Calculations on Mg2Cu (P6222) with r2SCAN yield a volume of 17.7 Å³ per atom. As measured, Mg2Cu (Fddd) has a volume of 18.22 Å³/atom (diffraction). With MACE-MPA-0 (machine-learned potential), we obtain for BeZn2O3 (Imm2) a volume of 10.3 Å³ per atom. Calculations on CdHg2Te3 (Imm2) (-3% biaxial strain in the (010) plane) with PET-OMat-S (machine-learned potential) yield a volume of 35.5 Å³ per atom. With r2SCAN, we obtain for YSc2InN4 (R-3m) a volume of 12.6 Å³ per atom. Calculations on Au (Im-3m) with LDA yield a volume of 16.6 Å³ per atom. When Au (Fm-3m) is measured, the volume is 16.88 Å³/atom (293 K, diffraction). With PET-OMat-S+D3(BJ) (machine-learned potential), we obtain for CuGa5Te8 (P-42m) a volume of 29.4 Å³ per atom. With PBE, we obtain for CaNiSb (I41md) a volume of 23.0 Å³ per atom. With PBE+D3(BJ), we obtain for alpha-SnO (P4/nmm) a volume of 17.5 Å³ per atom. Measurements on it find a volume of 18.13 Å³/atom (296 K, diffraction). Calculations on YSeH (P-6m2) with LDA yield a volume of 15.6 Å³ per atom. Calculations on CoCuAl6 (P-6m2) with PET-OMat-S (machine-learned potential) yield a volume of 14.9 Å³ per atom. Calculations on zinc-blende GaN (F-43m) (at 1.5 GPa) with rVV10 yield a volume of 11.8 Å³ per atom. When GaN (P63mc) at ambient pressure is measured, the volume is 11.52 Å³/atom (diffraction). Calculations on Ge2BiSb3Te8 (Pm) (biaxially strained by -1% in the (001) plane) with rev-vdW-DF2 yield a volume of 31.3 Å³ per atom. Calculations on ordered InGa0.5Al0.5O3 (R3) (biaxially strained by +0.75% in the (11-20) plane) with PBEsol yield a volume of 10.7 Å³ per atom. With PBE, we obtain for Ca2PI (R-3m) a volume of 30.1 Å³ per atom. Experimentally, it has a volume of 29.75 Å³/atom (diffraction). Calculations on ordered In0.5Al0.5Sb (P-4m2) (biaxially strained by -2.25% in the (001) plane) with PET-MAD-S 1.6 (machine-learned potential) yield a volume of 31.4 Å³ per atom. With rev-vdW-DF2, we obtain for SnReSe4 (P-3m1) (under 1.5 GPa pressure) a volume of 22.4 Å³ per atom.